{"formula": "Pb2CrF7", "sg": "P21/c", "xc": "r²SCAN+U", "remark": "the magnetic order is undecided", "largest atomic moment [μB]": 2.39, "magnetisation [T]": 0.244, "lead of parallel spins over the best other order [meV per magnetic atom]": 0.0}
{"formula": "CaMn6Sn6", "sg": "P6/mmm", "xc": "r2SCAN", "largest atomic moment [μB]": 3.77, "magnetisation [T]": 0.00, "size of the spin polarisation at Fermi level [%]": 0.00, "lead of parallel spins over the best other order [meV per magnetic atom]": -21}
{"formula": "Mn6ScSn6", "sg": "P6/mmm", "xc": "r2SCAN", "remark": "the magnetic order is undecided", "largest atomic moment [μB]": 3.57, "magnetisation [T]": 0.00, "size of the spin polarisation at Fermi level [%]": 0.00, "lead of parallel spins over the best other order [meV per magnetic atom]": -3, "lab value": "ordered moment = 2.19 μB (for Mn, 2 K, neutron diffraction)"}
{"formula": "Tl2MnSiTe4", "sg": "I-42m", "xc": "r²SCAN+rVV10", "largest atomic moment [μB]": 4.38, "magnetisation [T]": 0.00, "lead of parallel spins over the best other order [meV per magnetic atom]": -18}
{"formula": "CoNi", "sg": "R-3m", "xc": "r2SCAN", "largest atomic moment [μB]": 1.96, "magnetisation [T]": 1.39, "size of the spin polarisation at Fermi level [%]": 73, "lead of parallel spins over the best other order [meV per magnetic atom]": 95, "lab value": "Co0.5Ni0.5 (alloy, fcc, Fm-3m): saturation moment per atom = 1.173 μB (298 K); CoNi (Fm-3m): ordered moment = 1.8 μB (for Co, neutron diffraction)"}
{"formula": "MoO6V3", "sg": "R3", "xc": "r2SCAN", "largest atomic moment [μB]": 1.49, "magnetisation [T]": 0.00}
{"formula": "tau1-Al3Fe3Si2", "xc": "r2SCAN", "largest atomic moment [μB]": 1.63, "magnetisation [T]": 0.00, "size of the spin polarisation at Fermi level [%]": 0.00, "lead of parallel spins over the best other order [meV per magnetic atom]": -19}
{"formula": "zircon-type holmium chromate(V)", "xc": "r²SCAN+U", "remark": "4f moments left out", "largest atomic moment [μB]": 0.80, "magnetisation [T]": 0.15, "lead of parallel spins over the best other order [meV per magnetic atom]": 5}
{"formula": "CrF6Li2", "sg": "P2_1/c", "xc": "r²SCAN+U", "remark": "the magnetic order is undecided", "largest atomic moment [μB]": 1.64, "magnetisation [T]": 0.254, "lead of parallel spins over the best other order [meV per magnetic atom]": 1}
{"formula": "Lu2Co2I", "sg": "P63/mmc", "xc": "r2SCAN", "largest atomic moment [μB]": 1.63, "magnetisation [T]": 0.30, "size of the spin polarisation at Fermi level [%]": 21, "lead of parallel spins over the best other order [meV per magnetic atom]": 7}
{"formula": "KFeO2 (potassium monoferrite)", "sg": "Immm", "xc": "r²SCAN+U", "largest atomic moment [μB]": 3.69, "magnetisation [T]": 0.00, "lead of parallel spins over the best other order [meV per magnetic atom]": -176, "lab value": "KFeO2 (Pbca): ordered moment = 3.91 μB (for Fe)"}
{"formula": "FeGe (iron monogermanide)", "sg": "C2/m", "xc": "r2SCAN", "largest atomic moment [μB]": 2.55, "magnetisation [T]": 0.93, "size of the spin polarisation at Fermi level [%]": 23, "lead of parallel spins over the best other order [meV per magnetic atom]": 29, "lab value": "ordered moment = 1.85 μB (monoclinic (CoGe type), for Fe, 20 K, 4i site); FeGe (B20, P213): saturation moment per atom = 0.5 μB (bulk, field-saturated helimagnet)"}
{"formula": "Ti3Tl", "sg": "I4/mmm", "xc": "r2SCAN", "largest atomic moment [μB]": 0.81, "magnetisation [T]": 0.00, "size of the spin polarisation at Fermi level [%]": 0.00}
{"formula": "MnGe2", "sg": "I4/mcm", "xc": "r2SCAN", "largest atomic moment [μB]": 2.69, "magnetisation [T]": 0.00, "size of the spin polarisation at Fermi level [%]": 0.00, "lead of parallel spins over the best other order [meV per magnetic atom]": -18}
{"formula": "CuDy2Ge4O12", "sg": "P-1", "xc": "r²SCAN+rVV10", "remark": "4f moments left out; the magnetic order is undecided", "largest atomic moment [μB]": 0.71, "magnetisation [T]": 0.05, "lead of parallel spins over the best other order [meV per magnetic atom]": 0.0}
{"formula": "BaH2Ni3O10V2", "sg": "R-3m", "xc": "r²SCAN+U", "largest atomic moment [μB]": 1.67, "magnetisation [T]": 0.00, "lead of parallel spins over the best other order [meV per magnetic atom]": -1}